{"compound": "HfSeS", "space_group": "R3m", "method": "HSE06+D3", "cell volume per atom [Å3/atom]": 23.1}
{"compound": "RbKCeTeO6", "space_group": "R3, rhombohedral", "method": "r2SCAN+rVV10", "calculated density [g/cc]": 4.68, "E_compound − E_competing phases [meV atom⁻¹]": 122, "cohesive energy Ec [eV per atom]": 4.74}
{"compound": "LiMg2In2", "space_group": "Cmmm, orthorhombic", "system": "spin polarisation off", "method": "r2SCAN", "enthalpy of formation [eV per atom]": -0.20}
{"compound": "LiBiTi2O6", "space_group": "R3, rhombohedral", "method": "HSE06", "net magnetization [μB per atom]": 0.00}
{"compound": "Si2ICl", "space_group": "P3m1", "method": "r2SCAN+rVV10", "calculated Kane energy at the minimum direct band gap [eV]": 0.24}
{"compound": "Ca3SbAs", "space_group": "R-3, rhombohedral", "method": "r2SCAN", "ion-clamped dielectric constant (r²SCAN)": 7.00}
{"compound": "Cs2ZnSnSe4", "space_group": "I-42m, tetragonal", "method": "r2SCAN", "enthalpy of formation [eV per atom]": -1.00}
{"compound": "WO3", "space_group": "P63/m", "method": "HSE06", "calculated Eg [eV]": 4.78, "measured": "WO3 (phase not stated): band gap = 2.8 eV (orthorhombic)"}
{"compound": "Li2CuBr2Cl", "space_group": "Cmc21", "method": "r2SCAN+rVV10", "cell volume per atom [Å3/atom]": 22.2}
{"compound": "Sr2BiNbO6", "space_group": "P1, triclinic", "method": "r2SCAN", "cell volume per atom [Å3/atom]": 15.6}
{"compound": "Ni2UO6", "space_group": "C2/m, monoclinic", "method": "r2SCAN+U", "cell volume per atom [Å3/atom]": 10.8}
{"compound": "Cs2VOF5", "space_group": "I4mm, tetragonal", "method": "an independent-particle absorption spectrum (r2SCAN, shifted to HSE06's gap)", "photon energy at α = 1 × 10⁴ cm⁻¹ [eV]": 5.88, "IPA optical dielectric constant": 2.53, "Abbe no.": 38.4, "polarization anisotropy of the absorption onset [eV]": 0.03, "calculated blueshift of the optical absorption onset from the electronic band gap [eV]": 0.93}
{"compound": "TaBO4", "space_group": "I41/a", "method": "HSE06", "calculated Eg [eV]": 4.75}
{"compound": "PdTe", "space_group": "R3m, rhombohedral", "method": "r2SCAN+rVV10", "net magnetization [μB per atom]": 0.00}
{"compound": "BaTl3Ge", "space_group": "I4mm, tetragonal", "system": "wavelength: 532, thickness: 10", "method": "PBEsol", "chroma in the L*a*b* color space": 6, "solar absorptance of a flat surface [%]": 35, "visible light transmittance of a film 10 nm thick [%]": 19, "hyperbolic bandwidth [eV]": 0.00, "variation of reflectance R with polarisation at 532 nm [points]": 3}
{"compound": "LiAs", "space_group": "P2_1/c, monoclinic", "method": "r2SCAN", "high-frequency dielectric constant": 11.63, "lowest zone-center optical phonon frequency [cm⁻¹]": 43, "highest Γ-point phonon frequency including LO–TO splitting [cm⁻¹]": 380}
{"compound": "Na2Ca3AgAs3", "space_group": "Amm2", "method": "a calculation of effective masses (r2SCAN on HSE06's structure, without spin-orbit coupling)", "avg. mh* [m₀]": 0.39, "electron density-of-states effective mass [m₀]": 0.14, "smallest principal value of the conduction-band effective mass tensor [m₀]": 0.12, "electron effective mass in the heaviest direction [m₀]": 0.17, "vertical energy gap from the conduction band edge to the next band up [eV]": 0.41, "hole density-of-states effective mass [m₀]": 0.65}
{"compound": "natrite (Na2CO3)", "method": "HSE06", "cell volume per atom [Å3/atom]": 11.6, "measured": "volume = 11.52 Å³/atom (diffraction)"}
{"compound": "ZrTc2Zn", "space_group": "Fm-3m, cubic", "method": "PBEsol", "net magnetization [μB per atom]": 0.00}
{"compound": "TmOBr", "space_group": "R-3m, rhombohedral", "method": "vdW-DF-cx", "cell volume per atom [Å3/atom]": 19.9}
{"compound": "LiAgBr2", "space_group": "P4/mmm, tetragonal", "method": "r2SCAN", "enthalpy of formation [eV per atom]": -1.08}
{"compound": "HoBi2RhO6", "space_group": "R3, rhombohedral", "method": "HSE06", "remark": "4f levels left out", "calculated smallest direct gap [eV]": 2.90}
{"compound": "PtTeSe", "space_group": "P-3m1, trigonal", "method": "r2SCAN", "electron-phonon resistivity at room temperature along the direction of highest conductivity [μΩ cm]": 96.64, "maximum-to-minimum directional resistivity ratio": 1.58, "Ziman resistivity ρe-ph at T = 77 K (r²SCAN) [μΩ cm]": 19.86, "r2SCAN relative temperature coefficient of the electron-phonon resistivity, d(ln ρ)/dT, at room temperature [% per K]": 0.35, "Drude mean free time of electrons at room temperature from the r2SCAN functional [fs]": 15.9, "plasma energy ħω_p (r2SCAN) [eV]": 1.67}
{"compound": "Li2AuAl3", "space_group": "P3m1, trigonal", "method": "PBEsol", "net magnetization [μB per atom]": 0.00}
{"compound": "CsOsO3N", "space_group": "C2/m, monoclinic", "method": "PBE", "calculated density [g/cc]": 4.66, "E_compound − E_competing phases [meV atom⁻¹]": 62, "cohesive energy Ec [eV per atom]": 4.98}
{"compound": "BaTaNbO6", "space_group": "Pc, monoclinic", "method": "DD-r2SCANH with spin-orbit coupling", "difference between the lowest direct and fundamental band gaps (E_dir − Eg) in DD-r2SCANH [eV]": 0.57}
{"compound": "cubic Laves phase YIr2", "method": "r2SCAN", "calculated density [g/cc]": 14.67, "E_compound − E_competing phases [meV atom⁻¹]": -151, "cohesive energy Ec [eV per atom]": 7.00, "electronic DOS g(EF) [per eV per atom]": 0.52}
{"compound": "LiPd2H", "space_group": "I4/mmm, tetragonal", "method": "PBEsol", "net magnetization [μB per atom]": 0.00}
{"compound": "BaRh2Al9", "space_group": "P6/mmm, hexagonal", "method": "phonons alone in r2SCAN, at 300 K", "r2SCAN electron mean free path at room temperature [nm]": 21.3}
{"compound": "NaMnBi", "space_group": "P4/nmm, tetragonal", "method": "r2SCAN+rVV10", "electron band mass [m₀]": 1.09}
{"compound": "LaIrSb2", "space_group": "P4/nmm", "method": "r2SCAN", "calculated density [g/cc]": 9.52, "E_compound − E_competing phases [meV atom⁻¹]": 122, "cohesive energy Ec [eV per atom]": 4.86, "electronic DOS g(EF) [per eV per atom]": 0.51}
{"compound": "Ti2TcB2", "space_group": "Immm, orthorhombic", "method": "r2SCAN", "cell volume per atom [Å3/atom]": 11.3}